Computed values

Compound & Symmetry & Case & expt. & Method & Remark & Result \\
\hline
Pt$_3$Co$_3$FeMn & R-3m & - & - & PBEsol & - & formation energy -0.08 eV atom⁻¹ \\
Sn$_3$STe$_2$ & P-3m1 & under uniaxial strain of +2% in the [0001] direction, other dimensions fixed & - & SevenNet-0 (machine-learned potential) & - & energy relative to the unstrained structure 2.119 meV atom⁻¹; tension-positive uniaxial stress 1.131 GPa \\
2H-SiC & P6$_3$mc & ε_[11-20] = -1.5%, uniaxial & unstrained SiC (cubic, F-43m): smallest direct gap 6.0 eV (300 K) & PBE0@PBE & - & theoretical E$_g$^dir 5.772 eV \\
GeSc$_2$Se$_2$Te$_2$ & I-4m2 & ε_[100] = +1.5%, uniaxial & - & PBE & doubtful: the gap is so narrow that the bands may be inverted & harmonic average of the effective mass of holes over crystal directions 0.421 mₑ \\
HfS$_2$ & - & sheet & - & HSE06 & - & VBM depth below vacuum 6.99 eV \\
wurtzite ZnSe & P63mc & -2.4% biaxial strain in the (10-10) plane & - & PBEsol+D3 & - & lowest zone-center optical phonon frequency (negative if imaginary) 43.59 cm⁻¹ \\
MgCdS$_2$ & P3m1 & - & - & PET-OMat-S (machine-learned potential) & without LO-TO splitting & ω$_{max}$(Γ) 316 cm⁻¹ \\
Pb$_3$S$_2$Se & P3m1 & - & - & PBE & - & theoretical E$_g$^dir 1.331 eV \\
NbTaCN & R3m & under +2.25% shear between [1-100] and [0001] & - & SevenNet-0 (machine-learned potential) & - & energy relative to the unstrained structure 1.791 meV atom⁻¹; shear stress component 2.401 GPa \\
alpha-FeBiO$_3$ & - & pressure: 2.5 GPa & FeBiO3 (R3c) at ambient pressure: volume 12.40 Å³/atom (10 K, diffraction) & r2SCAN & - & cell volume per atom 12.2 Å³ per atom \\
ZnCd$_3$Se$_4$ & P3m1 & under +4.5% shear between [11-20] and [1-100] & - & Stillinger-Weber (force field) & - & energy relative to the unstrained structure 5.502 meV atom⁻¹; shear stress component 1.479 GPa \\
Zr$_2$LaBaO$_6$ & Fm-3m & - & - & r2SCAN & - & polycrystalline longitudinal elastic wave velocity v$_l$ 6.225 km s⁻¹; polycrystalline shear wave velocity 2.999 km s⁻¹; Debye temperature Θ$_D$ from the average sound velocity 410.6 K \\
NiPtSi$_2$ & P2$_1$ & (001) biaxial strain, ε = +3% & - & PBEsol & - & D(E) averaged from about 0.4 eV below to about 0.4 eV above E$_F$ 0.309 states/eV per atom; average in-plane stress (tensile positive) 4.757 GPa \\
Hf2WTiO8 & Pm & - & - & PBEsol & - & cell volume per atom 11.6 Å³ per atom \\
Zn$_6$CdO$_7$ & Imm2 & (010) biaxial strain, ε = +1.6% & - & PBEsol & - & energy relative to the unstrained structure 3.605 meV atom⁻¹; average in-plane stress (tensile positive) 3.082 GPa \\
Co2AlGa & Fm-3m & - & - & r2SCAN & - & cell volume per atom 11.4 Å³ per atom \\